Q: What does GGA-PBEsol give for V₂PtSi₂ [Immm, No. 71]?
A: The lowest optical phonon frequency at Γ (imaginary shown as negative) is 110.4 cm^-1.

Task: estimate the AM05 result for TiTaMnPt [F-43m, No. 216].
Answer: DOS near E_F (about ±0.2 eV) 1.192 states/eV per atom and average electron speed at the Fermi level 3.123 10⁵ m/s

In experiments on unstrained HfO2 (phase not stated), the band gap is 5.5 eV.
Task: estimate the HSE result for tetragonal HfO₂ (+5.4% shear, axes [001] and [110]).
Answer: calculated energy gap 6.43 eV

Task: estimate the r²SCAN result for Ag₂CuAsS₄ [I-42m, No. 121].
Answer: cell volume per atom 21.0 Å3/atom

Task: estimate the AM05 result for VNiSi [P6₃/mmc, No. 194] (remark: doubtful: it includes the strain energy of another functional's geometry).
Answer: formation energy from the elements -0.60 eV atom⁻¹

Q: What does PET-OMat-S+D3(BJ) (machine-learned potential) give for Bi3SbSe2Te4 [R3m] (+0.75% uniaxial strain along [1-100])?
A: The strain energy E_s is 0.187 meV per atom and the σ_uniaxial (tensile > 0) is 0.272 GPa.

Q: What does GGA-PBEsol give for BaHgAsH [P4/nmm, No. 129] (-0.5% (001) biaxial strain)?
A: The cell length a is 4.507 Å, the unit-cell edge length c is 8.510 Å, the ρ is 7.952 g/cm^3, the average nearest-neighbor distance ⟨d_NN⟩ is 2.713 Å, the distance from hydrogen to the closest atom in its first coordination shell is 2.613 Å and the longest H–neighbour distance in the first coordination sphere is 2.613 Å.

Q: What does PET-MAD-S 1.6 (machine-learned potential) give for CaMg5P4 [P-3m1]?
A: The bulk elastic modulus is 61 GPa.

Q: What does GGA-PBEsol give for LiScAlBiO₆ [R3, No. 146] (+3% strain along [1-100], no Poisson relaxation) (remark: without LO-TO splitting)?
A: The maximum zone-center phonon frequency (no LO-TO splitting) is 651 cm^-1.

Task: estimate the MACE-MPA-0 (machine-learned potential) result for TiAgF₆ [P-1, No. 2].
Answer: lowest optical phonon frequency at Γ (imaginary shown as negative) 41.36 cm^-1

Q: What does PBEsol+DMFT give for Mn₂C [I4/mcm, No. 140]?
A: The maximum dynamically screened moment of a d shell in the paramagnetic state is 1.060 Bohr magnetons, the highest instantaneous on-site magnetic moment of the d electrons is 2.273 Bohr magnetons and the effective mass enhancement is 2.349.

Q: What does HSEsol give for Li₂LaGaO₄ [I-42m, No. 121] (keeping the Li₂LaAlO₄ lattice)?
A: The lowest optical phonon frequency at Γ (imaginary shown as negative) is 184.2 cm^-1.

Q: What does OFR2 give for Y₂TaVO₈ [I-4m2, No. 119]?
A: The directional harmonic mean hole mass ⟨1/m_h*⟩⁻¹ is 6.860 m₀.

Q: What does HSE give for MgCd2HgS4 [Amm2]?
A: The calculated energy gap is 1.90 eV.

Task: estimate the HSE12s result for WNb2C3 [Amm2] (on the lattice of WMo2C3).
Answer: DOS near E_F (about ±0.2 eV) 0.428 states/eV per atom

Task: estimate the GGA-PBEsol result for Sn2HfSiO8 [C2/m].
Answer: formation energy from the elements -2.36 eV atom⁻¹

Task: estimate the MACE-MPA-0 (machine-learned potential) result for YInSe₃ [Pnma, No. 62].
Answer: cell volume per atom 25.9 Å3/atom

Task: estimate the r²SCAN result for In₆GaSb₇ [R3m, No. 160] (remark: without LO-TO splitting).
Answer: maximum zone-center phonon frequency (no LO-TO splitting) 205 cm^-1

Q: What does HSEsol give for Ti₄AgInN₂ [P-6m2, No. 187]?
A: The calculated energy gap is 0.00 eV.

Task: estimate the GFN1-xTB (tight binding) result for Ti3VC2N2 [P4mm].
Answer: cell volume per atom 8.9 Å3/atom

Q: What does DFT-LDA give for V₂TiWS₈ [Pmm2, No. 25] (remark: doubtful: it includes the strain energy of another functional's geometry)?
A: The formation energy from the elements is -1.08 eV atom⁻¹.

Q: What does HSEsol give for ZnAgIn₂Al₆ [Amm2, No. 38]?
A: The calculated energy gap is 0.00 eV.

Task: estimate the r2SCAN+SOC result for NbMoB₂ [Amm2, No. 38].
Answer: cell volume per atom 10.8 Å3/atom

When unstrained NiSi2 (Fm-3m) is measured, the volume is 13.17 Å³/atom (diffraction).
Q: What does GFN1-xTB (tight binding) give for CaF2-type NiSi₂ (+3% [110] uniaxial strain)?
A: The cell volume per atom is 15.0 Å3/atom.